DFT results

According to PBEsol, w-AlN:Yb with Yb at 16.7% of cation sites (stress-free, one quasi-random Al40Yb8N48 cell) (remark: not checked against measurements) has an a-axis length of 3.220 Å and a lattice parameter c of 5.055 Å.
According to LDA, anatase GeO2 (stress-free, space group I41/amd, the ideal anatase cell's axes a ≤ b) (remark: this method missed its lab check) has a unit-cell dimension a of 3.686 Å, a b-axis lattice constant of 3.686 Å, a c of 9.035 Å and a volume per formula unit of 30.69 Å³.
At the r²SCAN level, w-AlN:Y with Y at 16.7% of cation sites (stress-free, one quasi-random Al40Y8N48 cell) (remark: not checked against measurements) shows an a-axis length of 3.228 Å and a lattice parameter c of 5.084 Å.
At the r²SCAN level, AlN:Sc (41.7 cat%), layered hexagonal structure with the layers fixed flat (clamped to the wurtzite phase's (0001) plane at +2% biaxial strain, one quasi-random Al28Sc20N48 cell) (remark: not checked against measurements) shows an a-axis length of 3.373 Å and a lattice parameter c of 4.423 Å.
At the r2SCAN+rVV10 level, w-AlN:In with In at 25% of cation sites (stress-free, one quasi-random Al36In12N48 cell) (remark: not checked against measurements) shows an a-axis length of 3.207 Å and a lattice parameter c of 5.160 Å.
At the LDA level, perovskite-type SrSnO3 ((110) film at 0% biaxial strain, space group P-1, pseudocubic axes a ≤ b) (remark: not checked against measurements; functionals give different space groups) shows a unit-cell dimension a of 4.001 Å, a b-axis lattice constant of 4.010 Å, a c of 4.006 Å, a volume per formula unit of 64.26 Å³, an average bond angle at the anions bridging octahedra of 155.7 ° and a largest cell-angle deviation Δθ_max from 90° of 0.1 °.
At the r²SCAN level, layered hexagonal (held flat) AlN with Mg on 16.7% of the cation sites and Ta on 8.33% of the cation sites (clamped to the wurtzite phase's (0001) plane at -3% biaxial strain, one quasi-random Al36Mg8Ta4N48 cell) (remark: not checked against measurements) shows an a-axis length of 3.088 Å and a lattice parameter c of 4.679 Å.
At the r2SCAN+rVV10 level, P6_3mc AlN ((0001) film at -3% biaxial strain) (remark: not checked against measurements) shows an a-axis length of 3.011 Å and a lattice parameter c of 5.050 Å.
At the PBEsol level, VIr3 in Pm-3m shows a unit cell dimension a of 3.794 Å. When VIr3 (Pm-3m) is measured, a = 3.812 Å (diffraction).
At the r²SCAN level, ZB GaN containing 8.33% calcium and 8.33% silicon (cation basis) (stress-free, one quasi-random Ga40Ca4Si4N48 cell) (remark: not checked against measurements) shows an a-axis length of 4.529 Å.
According to r²SCAN, AlN (wurtzite), Hf content 18.8% of cation sites, compensating cation vacancies 6.25% of cation sites (stress-free, one quasi-random Al36Hf9N48 cell) (remark: not checked against measurements) has an a-axis length of 3.222 Å and a lattice parameter c of 4.960 Å.
At the HSE06 level, wurtzite-type GaN with lithium substituted on 2.08% and zirconium on 4.17% of the cation sites (stress-free, one quasi-random Ga45Zr2LiN48 cell) (remark: not checked against measurements) shows an a-axis length of 3.205 Å and a lattice parameter c of 5.187 Å.
At the r2SCAN+rVV10 level, wurtzite-type AlN with calcium substituted on 16.7% and hafnium on 16.7% of the cation sites ((0001) film at -1% biaxial strain, one quasi-random Al32Ca8Hf8N48 cell) (remark: not checked against measurements) shows an a-axis length of 3.265 Å and a lattice parameter c of 5.193 Å.
According to r²SCAN, Y11Ni4In9 in Cmmm (axes c < a < b) has a unit cell dimension a of 14.405 Å, a b lattice parameter of 21.633 Å and a c of 3.643 Å. In the lab, Y11Ni4In9 (Cmmm) shows a = 14.327 Å (polycrystal, powder X-ray diffraction, on the paper's own axes).
According to HSE06, wurtzite-type AlN with gallium substituted on 4.17% and lanthanum on 4.17% of the cation sites (stress-free, one quasi-random Al44Ga2La2N48 cell) (remark: not checked against measurements) has an a-axis length of 3.144 Å and a lattice parameter c of 5.034 Å.
According to r²SCAN, rock-salt YAs in Fm-3m has a unit cell dimension a of 5.824 Å. In experiments on YAs (Fm-3m), a = 5.796 Å (NaCl structure).
According to PBEsol, NaCl-type lutetium monosulfide has a unit cell dimension a of 5.3077 Å. When it is measured, a = 5.348 Å (diffraction).
According to r²SCAN, w-GaN:La with La at 4.17% of cation sites (stress-free, one quasi-random Ga46La2N48 cell) (remark: not checked against measurements) has an a-axis length of 3.217 Å and a lattice parameter c of 5.230 Å.
At the r²SCAN level, SrPt3Al2 in P6/mmm (remark: the lattice has imaginary phonons at 295 K in one or more functionals) shows a unit cell dimension a of 5.6931 Å and a c of 3.8987 Å. When SrPt3Al2 (P6/mmm) is measured, a = 5.663, c = 3.894 Å (293 K, diffraction).
At the r²SCAN level, molybdenum in Im-3m (under a constant hydrostatic tension of 2 GPa) shows a unit cell dimension a of 3.159 Å. Experimentally, Mo (Im-3m) at ambient pressure has a = 3.147 Å (powder, 298 K, X-ray diffraction).
According to PBEsol, anatase TiO2 ((112) film at -2% biaxial strain, space group C2/c, the ideal anatase cell's axes a ≤ b) (remark: not checked against measurements) has a unit-cell dimension a of 3.759 Å, a b-axis lattice constant of 3.759 Å, a c of 9.454 Å, a volume per formula unit of 33.36 Å³ and a largest cell-angle deviation Δθ_max from 90° of 2.0 °.
At the r2SCAN+rVV10 level, scandium-doped HfO2 in the polar Pca2_1 phase, Sc on 12.5% of cation sites with compensating V_O on 3.12% of O sites ((111) film at +2% biaxial strain, one quasi-random Hf28Sc4O62 cell) (remark: not checked against measurements) shows an a-axis length of 5.244 Å, a b lattice parameter of 5.061 Å and a lattice parameter c of 5.095 Å.
At the r²SCAN level, BaCuAs in P6_3/mmc (remark: without dispersion, so weakly bound layers or chains may lie too far apart) shows a unit cell dimension a of 4.336 Å and a c of 9.251 Å. In experiments on BaCuAs (P63/mmc), a = 4.372 Å (X-ray diffraction).
At the PBEsol level, wurtzite-type Al0.67Sc0.33N containing 4.17 at.% substitutional phosphorus on an anion basis (stress-free, one quasi-random Al32Sc16P2N46 cell) (remark: not checked against measurements) shows an a-axis length of 3.291 Å and a lattice parameter c of 5.045 Å.
According to r2SCAN+rVV10, polar orthorhombic (Pca21) HfO2 with Zn on 9.38% of the cation sites and compensating vacancies on 4.69% of the O sites (stress-free, one quasi-random Hf29Zn3O61 cell) (remark: not checked against measurements) has an a-axis length of 5.187 Å, a b lattice parameter of 5.017 Å and a lattice parameter c of 5.050 Å.
According to r²SCAN, AlN:Lu (8.33 cat%), layered hexagonal structure with the layers fixed flat (clamped to the wurtzite phase's (0001) plane at -3% biaxial strain, one quasi-random Al44Lu4N48 cell) (remark: not checked against measurements) has an a-axis length of 3.066 Å and a lattice parameter c of 4.784 Å.
At the LDA level, wurtzite-type GaN with zinc substituted on 16.7% and tantalum on 8.33% of the cation sites (stress-free, one quasi-random Ga36Zn8Ta4N48 cell) (remark: not checked against measurements) shows an a-axis length of 3.187 Å and a lattice parameter c of 5.166 Å.
At the RPBE level, RuAl2 in I4/mmm shows a unit cell dimension a of 3.168 Å and a c of 8.524 Å.
According to r2SCAN+rVV10, rutile TiO2 with 1 Ti replaced by Si in a supercell of 8 formula units ((110) film clamped to the lattice of SnO2, space group P1, the ideal rutile cell's axes a ≤ b) (remark: not checked against measurements; for one orientation of the dopants) has a unit-cell dimension a of 4.594 Å, a b-axis lattice constant of 4.608 Å, a c of 3.201 Å, a volume per formula unit of 33.73 Å³ and a largest cell-angle deviation Δθ_max from 90° of 3.5 °.
According to LDA, anatase-type TiO2 containing 2 interstitial H and 1 Ti-site Sr for every 8 formula units (lowest arrangement found, stress-free, space group P2, the ideal anatase cell's axes a ≤ b) (remark: not checked against measurements) has a unit-cell dimension a of 3.707 Å, a b-axis lattice constant of 3.707 Å, a c of 10.573 Å, a volume per formula unit of 36.30 Å³ and a largest cell-angle deviation Δθ_max from 90° of 1.2 °.
According to PBEsol, h-BN-like layered hexagonal ZnO (layers held flat) (clamped to the wurtzite phase's (0001) plane at -3% biaxial strain) (remark: not checked against measurements) has an a-axis length of 3.132 Å and a lattice parameter c of 5.182 Å.
According to PBEsol, r-TiO2 (rutile phase) ((110) film strained 50% of the way to the lattice of SnO2, space group Ima2, the ideal rutile cell's axes a ≤ b) (remark: not checked against measurements; its symmetry isn't settled) has a unit-cell dimension a of 4.604 Å, a b-axis lattice constant of 4.604 Å, a c of 3.075 Å, a volume per formula unit of 32.57 Å³ and a largest cell-angle deviation Δθ_max from 90° of 1.9 °.